Calculated properties

| Compound | Space group | Theory | Result | experiment |
|---|---|---|---|---|
| θ-Al$_2$Cu | #140 | EAM (force field) | Hill-averaged shear modulus G$_H$ 55.38 GPa; aggregate Young's modulus Y (VRH) 146.1 GPa; second-order elastic constant C$_{11}$ 202.6 GPa; second-order elastic constant C$_{12}$ 92.32 GPa; second-order elastic constant C$_{13}$ 96.28 GPa; second-order elastic constant C$_{33}$ 237.4 GPa | shear modulus = 41.4 GPa (4.2 K, ultrasonic pulse-echo), Young's modulus = 110 GPa |
| monoclinic RbAuTeSe$_2$ | #15 | PET-OMat-S+D3(BJ) (machine-learned potential) | Hill-averaged shear modulus G$_H$ 9.87 GPa; aggregate Young's modulus Y (VRH) 25.70 GPa; ν (Hill average) 0.302; polycrystalline longitudinal elastic wave velocity v$_l$ 2.360 km/s; S-wave velocity of the polycrystalline material 1.257 km/s; Θ$_D$ (elastic) 134.2 K | - |